Simulation summary

Al2Ti5C3 (No. 166) | DFT (PBEsol) | formation energy per atom -0.81 eV/atom
VWHf2O8 (No. 65) | r²SCAN+rVV10 | magnetic moment per atom 0.25 Bohr magnetons per atom
ordered In0.5Ga0.5N (No. 115) | HSE06@PBE | calculated electronic band gap 1.14 eV; vs experiment: In0.5Ga0.5N (alloy, wurtzite, P63mc): band gap = 1.75 eV (film, 295 K, optical absorption)
SnS2, sheet | PET-OMAD-S (machine-learned potential) (remark: without LO-TO splitting) | maximum zone-center phonon frequency (no LO-TO splitting) 351 cm-1
Mn3AgRb2F12 (No. 166) | PBE+U | magnetic moment per atom 0.67 Bohr magnetons per atom
Cu (Fm-3m) | DFT (PBEsol) | B0 173 GPa; vs experiment: bulk modulus = 140 GPa (fcc)
MoW2NbS8 (No. 25), (010) biaxial strain, ε = +1% | GFN1-xTB (tight binding) | DOS within ~0.4 eV of EF 0.334 states/eV per atom | elastic strain energy 2.246 meV atom⁻¹ | average in-plane stress (σxx + σyy)/2 (tensile > 0) 1.901 GPa
bismuth trichloride (BiCl3), 2D form, uniaxial strain εyy = +0.8%, y in-plane and ⊥ shortest lattice vector | DFT (PBE) | elastic strain energy -0.058 meV atom⁻¹ | uniaxial stress as force per unit width (positive for tension) 0.062 N/m
MoBiCrSb3 (No. 6), uniaxially strained by -2.4% along [100] | DFT (PBEsol) | cell volume per atom 22.9 Å3/atom
titanium mononitride (TiN), (001) biaxial strain, ε = +2% | GFN1-xTB (tight binding) (remark: without LO-TO splitting) | maximum zone-center phonon frequency (no LO-TO splitting) 327 cm-1
ordered Hf0.5Ti0.5Si2 (No. 22), under 5 GPa pressure | DFT (PBEsol) | DOS within ~0.2 eV of EF 0.344 states/eV per atom
Fe2Y (No. 227) | RPBE (remark: doubtful: it includes the strain energy of another functional's geometry) | formation energy per atom -0.02 eV/atom